| Formula | Symmetry | System | Method | Cell volume per atom [Å^3/atom] | experimental value |
|---|---|---|---|---|---|
| cubic intermetallic Fe$_{2}$Zn | Fd$\bar{3}$m, #227 | - | r2SCAN | 13.2 | - |
| tetragonal Tl$_{3}$Mg$_{2}$F$_{7}$ (thallium magnesium fluoride) | I4/mmm, #139 | - | r2SCAN | 15.2 | - |
| rhombohedral Li$_{6}$Ti$_{2}$B$_{6}$F$_{5}$ | R$\bar{3}$m, #166 | - | PBE | 8.9 | - |
| elpasolite-type K$_{2}$NaGaF$_{6}$ | - | - | r²SCAN+rVV10 | 13.6 | - |
| Cs2AgReCl6 | Fm-3m | - | r2SCAN | 27.4 | - |
| hexagonal KBaZn$_{2}$As$_{2}$ (potassium barium zinc arsenide) | P6$_{3}$/mmc, #194 | - | r2SCAN | 26.4 | - |
| trigonal KNaThF$_{6}$ (potassium sodium thorium fluoride) | P$\bar{3}$, #147 | - | r2SCAN | 14.4 | volume 15.10 Å³/atom (diffraction) |
| Na3CoH6 | P21/c | - | PBE | 10.1 | - |
| MgCoFe4O8 | C2/m | - | r²SCAN+U | 10.5 | - |
| orthorhombic intermetallic Cs$_{2}$SrMgBi$_{2}$ | Pccm, #49 | - | PBE | 45.4 | - |
| Cu5HgS4 | C2 | no spin | r2SCAN | 17.4 | - |
| tetragonal PaCo$_{2}$Si$_{2}$ (protactinium cobalt silicide) | I4/mmm, #139 | - | PBE | 14.8 | - |